According to PBE, MnFeAl2F10 (C2/m) has a ΔE_f of -2.91 eV/atom.
According to PBEsol, trigonal ScCuS₂ (P3m1) has a ΔE_f of -1.35 eV/atom.
According to vdW-DF-C09, Mg2CdCl6 (P-31m) has a ΔE_f of -1.92 eV/atom.
According to PBE, orthorhombic ordered Zr₀.₅Ti₀.₅N (Pmmn) has a ΔE_f of -1.70 eV/atom.
At the PET-MAD-S 1.6 (machine-learned potential) level, orthorhombic ordered AlP₀.₈Sb₀.₂ (Imm2) shows a ΔE_f of -0.60 eV/atom.
At the r2SCAN+D3(BJ) level, monoclinic YTaSe₆ (Pm) shows a ΔE_f of -1.00 eV/atom.
At the SevenNet-l3i5+D3(BJ) (machine-learned potential) level, a two-dimensional structure of monoclinic thorium tritelluride (P2₁/m) (1 layer) shows a ΔE_f of -0.87 eV/atom.
At the PBEsol level, Al2In2P3As (Amm2) shows a ΔE_f of -0.36 eV/atom.
At the PBEsol level, alpha-lithium aluminate (remark: doubtful: it includes the strain energy of another functional's geometry) shows a ΔE_f of -2.83 eV/atom. Experimentally, LiAlO2 (P41212) has a formation enthalpy of -1190 kJ/mol (298 K, Kubaschewski's thermochemical tables).
At the SevenNet-l3i5 (machine-learned potential) level, PdPt3Ge4 (Pm) shows a ΔE_f of -0.49 eV/atom.
According to PBE, triclinic Sn₃Si₂GeO₁₂ (P1) has a ΔE_f of -1.85 eV/atom.
According to MACE-MPA-0 (machine-learned potential), orthorhombic RhPtO₄ (Pmmm) has a ΔE_f of -0.78 eV/atom.
At the r²SCAN level, trigonal InAl₂N₂P (P3m1) shows a ΔE_f of -0.60 eV/atom.
According to LDA, a two-dimensional structure of stage-2 LiC₁₂ (1 layer) has a ΔE_f of -0.01 eV/atom.
At the revTPSS level, monoclinic SnPbSi₄C₅Ge (Pm) (remark: doubtful: it includes the strain energy of another functional's geometry) shows a ΔE_f of 0.31 eV/atom.
According to PBE, trigonal InGa₅P₃As₃ (P31m) has a ΔE_f of -0.33 eV/atom.
According to BLYP, cubic Sc₂ZnAl (Fm3̄m) (remark: doubtful: it includes the strain energy of another functional's geometry) has a ΔE_f of -0.44 eV/atom.
According to PET-OMAD-S (machine-learned potential), Al5InP3As3 (P1) has a ΔE_f of -0.44 eV/atom.
At the revPBE+D3(BJ) level, rhombohedral BiInSe₃ (R3m) (remark: doubtful: it includes the strain energy of another functional's geometry) shows a ΔE_f of -0.51 eV/atom.
At the MACE-MPA-0 (machine-learned potential) level, a two-dimensional structure of monoclinic WReS₄ (Cm) (1 layer) (remark: doubtful: it includes the strain energy of another functional's geometry) shows a ΔE_f of -0.60 eV/atom.
According to MACE-MPA-0 (machine-learned potential), rhombohedral GeTiO₃ (R3̄) has a ΔE_f of -2.43 eV/atom.
According to PBEsol, a sheet of BiSb3Te4Se2 has a ΔE_f of -0.15 eV/atom.
At the PBEsol level, trigonal MnAsPO₆ (P312) shows a ΔE_f of -1.63 eV/atom.
According to PET-MAD-S 1.6 (machine-learned potential), SnHgSeTe (R3m) (remark: doubtful: it includes the strain energy of another functional's geometry) has a ΔE_f of -0.16 eV/atom.